Calculated properties

Calculations on L12 YIn3 with DFT (r2SCAN) yield a volume per atom of 24.6 A^3/atom. Experiment gives it a volume of 24.33 Å³/atom (diffraction).
With PET-MAD-S 1.6 (machine-learned potential), we obtain for Y5InN6 [C2/m] a VRH shear modulus G of 102.2 GPa and an E_Hill of 251.6 GPa.
Calculations on B12PbSi [P4/mmm] with DFT-LDA (remark: doubtful) yield a reciprocal of the direction-averaged inverse hole effective mass of 0.390 m₀.
Calculations on c-BP (under uniaxial strain of +3% in the [111] direction) with GW (G0W0 from PBE) yield a calculated minimum direct band gap of 3.767 eV. Experimentally, BP (F-43m) has a smallest direct gap of 4.25 eV (film, photo- and electroreflectance).
With PET-OMat-S (machine-learned potential), we obtain for PtSi [P63mc] (remark: doubtful: it relaxed to a cell whose proportions differ from the given one's by over 8%) an E − E(Pnma) of 267.7 meV/atom.
With SevenNet-0 (machine-learned potential), we obtain for ordered Ta0.8Nb0.2C [R-3m, no. 166] a formation energy per atom of -0.62 eV atom⁻¹.
With MACE-MPA-0+D3(BJ) (machine-learned potential), we obtain for Ga2NAs [P3m1, no. 156] (biaxial ε_∥ = -1.2%, (0001) plane) a volume per atom of 16.4 A^3/atom.
With MACE-MPA-0 (machine-learned potential), we obtain for Hf3Zr4Pb [Pmm2, no. 25] a VRH shear modulus G of 36.99 GPa and an E_Hill of 98.88 GPa.
Calculations on Sn3Sb5 [P4mm] with r2SCAN+SOC yield a D(E) averaged from about 0.2 eV below to about 0.2 eV above E_F of 0.241 states/eV per atom.
Calculations on W3Ge2Si4 [C2/m, no. 12] (shear strain of +3% between the [001] and [010] directions) with DFT (PBEsol) yield a D(E) averaged from about 0.2 eV below to about 0.2 eV above E_F of 0.139 states/eV per atom, a strain energy per atom of 7.083 meV/atom and a σ_shear of 5.383 GPa.
With DFT (PBE), we obtain for KCo4In2 [I4/mcm, no. 140] a volume per atom of 18.8 A^3/atom.
With SevenNet-0 (machine-learned potential), we obtain for Ba2AgInO4 [P4/mmm] a VRH shear modulus G of 23.05 GPa, an E_Hill of 62.43 GPa, a single-crystal elastic constant C11 of 126.2 GPa, a single-crystal elastic constant C12 of 40.57 GPa, a single-crystal elastic constant C13 of 39.82 GPa and a single-crystal elastic constant C33 of 150.9 GPa.
Calculations on Al2NP [P3m1, no. 156] with PET-OMat-S (machine-learned potential) yield a lowest q = 0 optical phonon frequency ν_opt (minus sign if imaginary) of 149.2 cm⁻¹.
Calculations on an ultrathin sheet of SnO with DFT (PBE) yield a CBM depth below vacuum of 2.87 eV.
With CHGNet 0.3.0 (machine-learned potential), we obtain for CoZnO2 [P1] a volume per atom of 12.4 A^3/atom.
With DFT (PBEsol), we obtain for CrW2CN2 [Amm2, no. 38] (under uniaxial strain of -1% in the [100] direction) a volume per atom of 9.4 A^3/atom.